[PBE] orthorhombic IrMoO5 (Amm2, no. 38): mean atomic volume = 13.3 Å3/atom
[PBEsol] rock-salt silver(I) bromide (Fm-3m, no. 225), 3 GPa: mean atomic volume = 21.9 Å3/atom [lab value: AgBr (Fm-3m) at ambient pressure: volume = 24.04 Å³/atom (diffraction)]
[PBE] tetragonal Pb3Zn (I4/mmm, no. 139): mean atomic volume = 28.7 Å3/atom
[PBEsol] orthorhombic O10Ti5V (Amm2, no. 38), +3% isotropic strain within the (001) plane: mean atomic volume = 11.4 Å3/atom
[PBEsol] inverse perovskite CInTi3: mean atomic volume = 14.8 Å3/atom
[SevenNet-0 (machine-learned potential)] rhombohedral lithium aluminum tetrafluoride (LiAlF4) (R-3m, no. 166): mean atomic volume = 9.5 Å3/atom
[r2SCAN] orthorhombic AsNb4P3 (Pmm2, no. 25), -2% isotropic strain within the (001) plane: mean atomic volume = 16.0 Å3/atom
[PBEsol] orthorhombic Al4TaTi (Amm2, no. 38): mean atomic volume = 15.7 Å3/atom
[PET-MAD-S 1.6 (machine-learned potential)] monoclinic As4Ge2Sr3 (P2_1/c, no. 14), +1% isotropic strain within the (001) plane: mean atomic volume = 27.9 Å3/atom [lab value: unstrained As4Ge2Sr3 (P21/c): volume = 27.21 Å³/atom (diffraction)]
[PBE] Ta2NbN3 (P-6), -1.5% biaxial strain in the (10-10) plane: mean atomic volume = 11.3 Å3/atom
[PET-MAD-S 1.6 (machine-learned potential)] trigonal As3CMo2Nb2 (P3m1, no. 156): mean atomic volume = 15.2 Å3/atom
[PBEsol] trigonal Al2Bi3Ga (P3m1, no. 156): mean atomic volume = 31.9 Å3/atom
[PBEsol] monoclinic O6Si2Sn (C2, no. 5), -1.6% isotropic strain within the (001) plane: mean atomic volume = 13.8 Å3/atom
[r2SCAN] tetragonal NbO4Ti (I4_1/a, no. 88): mean atomic volume = 10.2 Å3/atom
[PBE+D3(BJ)] monoclinic S4SbTa (Cm, no. 8), 1.5 GPa: mean atomic volume = 20.5 Å3/atom
[PET-OMAD-S (machine-learned potential)] rhombohedral Au4InSb (R3, no. 146): mean atomic volume = 19.6 Å3/atom
[PBE] tetragonal FeMnNi6 (P4/mmm, no. 123), +1% isotropic strain within the (001) plane: mean atomic volume = 11.4 Å3/atom
[r2SCAN] tetragonal Ce3O8Zr (P4/mmm, no. 123): mean atomic volume = 12.8 Å3/atom
[PBE] rhombohedral Hf3N5Zr2 (R-3m, no. 166): mean atomic volume = 11.9 Å3/atom
[PET-OMat-S (machine-learned potential)] tetragonal Co3Fe2Pt3 (P4mm, no. 99): mean atomic volume = 13.0 Å3/atom
[LDA] monoclinic Hf3S6Se2Zr (Pm, no. 6): mean atomic volume = 21.1 Å3/atom
[PBEsol] orthorhombic As3Ga3In2P2 (Imm2, no. 44): mean atomic volume = 23.7 Å3/atom
[LDA] tetragonal Fe2Mn9Pt (P4/mmm, no. 123), -1.5% [100] uniaxial strain: mean atomic volume = 10.4 Å3/atom
[PBE] trigonal copper aluminum telluride (CuAlTe2) (P3m1, no. 156), -1% isotropic strain within the (0001) plane: mean atomic volume = 28.2 Å3/atom
[PBEsol] rhombohedral SbSiSr (R3, no. 146), 1 GPa: mean atomic volume = 28.4 Å3/atom
[LDA] 1T-titanium(IV) selenide (P-3m1, no. 164): mean atomic volume = 19.7 Å3/atom [lab value: volume = 21.80 Å³/atom (diffraction)]
[PBE+D3(BJ)-ATM] MgZnAsF (P3m1), at 4 GPa: mean atomic volume = 18.9 Å3/atom
[PET-OMat-S (machine-learned potential)] hexagonal AsBr2RbSr2 (P-6m2, no. 187): mean atomic volume = 36.5 Å3/atom
[PBE] hexagonal GaHfHg (P-6m2, no. 187): mean atomic volume = 19.5 Å3/atom
[PBEsol] MgNiZn (Imma), at 3 GPa: mean atomic volume = 13.7 Å3/atom
[rev-vdW-DF2] hexagonal BiTaTe4 (P-6m2, no. 187), -2.25% [11-20] uniaxial strain: mean atomic volume = 29.7 Å3/atom
[PBE+D3(BJ)] hexagonal AlBN2 (P-6m2, no. 187): mean atomic volume = 12.2 Å3/atom